half-Heusler YNiSb
functional: r2SCAN+rVV10
volume: 20.9 Å³ per atom
measured: volume 20.96 Å³/atom (diffraction)

monoclinic Ba₃CaP₂Cl₂ (Cm)
functional: r2SCAN+rVV10
density: 3.76 g/cm³
energy above competing phases: 31 meV/atom
cohesive energy: 4.29 eV/atom